| formula | symmetry | system | functional | result | lab value |
|---|---|---|---|---|---|
| ordered Mg0.5Cd0.5Te | Cm, no. 8 | point defect Sb_{Cd} (site 1 of 2), 1-in-12 replacement | HSE06 hybrid DFT | calculated largest energy gap near the Fermi level 1.254 eV; calculated E_gap (HOMO-LUMO) 1.254 eV; net spin magnetic moment per cell 1 μ_B; largest local magnetic moment (spin contribution) 0.430 μ_B | - |
| kesterite-type Cu2ZnGeS4 | - | point defect Cr_{Ge}, 1-in-4 replacement | r2SCAN meta-GGA | calculated largest energy gap near the Fermi level 0.415 eV; calculated E_gap (HOMO-LUMO) 0.415 eV | undoped Cu2ZnGeS4 (I-4): band gap = 2.25 eV (single crystal, spectroscopic ellipsometry at room temperature) |